Computed values

We ran r2SCAN+rVV10 on the (1-11) surface of C16H12NiO12 (P-1) (ending in H2O (out of H2O2) over half a plane of H, O (out of H2O2) and H2O) and found that its surface formation energy is 0.21 J/m2. When the (0001) Ba₃Sc₄O₉ surface (R3̄m) (top layer Sc, then 3 O) is calculated with DFT (r2SCAN), the energy separation of unfilled surface states below the conduction-band bottom is 2.45 eV and the scalar surface stress ½ Tr f (positive if tensile) is -2.7 N/m. We ran DFT (r2SCAN) on the (110) La₉Ru₄In₅ surface (I4/mmm) (top layer 4 La, then 2 Ru) and found that its work function is 2.42 eV. We ran DFT (r2SCAN) on a dilute Sb solute in ZrCuSiAs (P4/nmm) (remark: it replaces Si) and found that its enthalpy of solution at saturation is 0.70 eV and its solute misfit volume is 9.8 Å³ per solute atom. When a zinc vacancy in ZnBe₂S₃ (Fdd2) is calculated with r2SCAN with HSE06 band edges (remark: further charges may be stable), the zero-phonon line energy E_ZPL for capture of an electron by the defect with charge -1 is 2.50 eV, the relaxation energy E_rel (electron capture, initial charge -1) is 0.38 eV, the average phonon energy ⟨ħω⟩ for electron trapping at a defect of charge -1 is 54 meV, the lower-bound estimate of the Huang–Rhys parameter S for electron trapping in charge state -1 is 7.1, the classical NMP barrier (e⁻ capture, initial charge state -1) is 2.91 eV and the luminescence band maximum for radiative capture of an electron by the defect with charge -1 is 2.12 eV. When a random alloy of Ni0.25Mg0.75WO4 (P2/c) is calculated with r2SCAN+U, the E_f is -2.44 eV/atom. When chlorine at the oxygen position in pseudobrookite MgTi₂O₅ (site 8f at 0 0.05 0.11) is calculated with hybrid DFT (HSE06) (remark: further charges may be stable), the trap level Et − Ev (+/0) is 4.03 eV and the trap depth Ec − Et (+/0) is 0.45 eV. We ran DFT (r2SCAN) on Sc₂O₂S (P6₃/mmc) and found that its E_above_hull is 0.0 meV per atom, its cohesive energy per atom is 6.68 eV/atom and its calculated density is 3.78 g cm⁻³. Experimentally, CaV3O7 (Pnma) has a volume of 13.00 Å³/atom (200 K, diffraction). We ran r2SCAN+U on CaV₃O₇ (Pnma) and found that its V/N is 13.0 Å³ per atom. We ran DFT (r2SCAN) on the (210) MgCuP surface (Pnma) (top layer P, then Mg) and found that its scalar surface stress ½ Tr f (positive if tensile) is 1.4 N/m. When a barium self-interstitial in Ba₃HfF₁₀ (Cmcm) is calculated with r2SCAN with HSE06 band edges (remark: further charges may be stable), the trap level Et − Ev (2+/+) is 6.58 eV, the trap depth Ec − Et (2+/+) is 2.37 eV, the trap level Et − Ev (+/0) is 7.51 eV and the trap depth Ec − Et (+/0) is 1.44 eV. When Nb on Hf's site in beta-HfMo2O8 (C2/c) is calculated with r2SCAN with HSE06 band edges (remark: further charges may be stable), the trap level Et − Ev (+/0) is 3.54 eV and the trap depth Ec − Et (+/0) is 0.84 eV. We ran r2SCAN with HSE06 band edges on a fluorine antisite on the oxygen site in CaBiO(CO₃)F (Pcca) (site 4d at 0.25 0 0.0) (remark: The perfect crystal gains by a distortion that a defect or a carrier set off in another calculation, so it is probably unstable at 0 K, and these numbers are for the undistorted form) and found that its trap level Et − Ev (+/-) is 3.81 eV and its trap depth Ec − Et (+/-) is 0.22 eV. We ran hybrid DFT (HSE06) on the (0001) BaFe₄O₇ surface (P6₃/m) (top layer BaO, then Fe, from the bulk band edges) and found that its valence band maximum below the vacuum level is 4.29 eV. We ran DFT (r2SCAN) on the (311) TaV₄W surface (F4̄3m) (top layer V, then Ta and, on the other side, top layer W, then 3 V) and found that its surface energy averaged over both terminations is 3.24 J/m2 and its mean surface stress (fxx + fyy)/2 (tension positive) is 3.6 N/m. We ran DFT (r2SCAN) on the (111) B2 TiRh surface (Pm3̄m) (top layer Rh, then Ti) and found that its work function is 4.41 eV.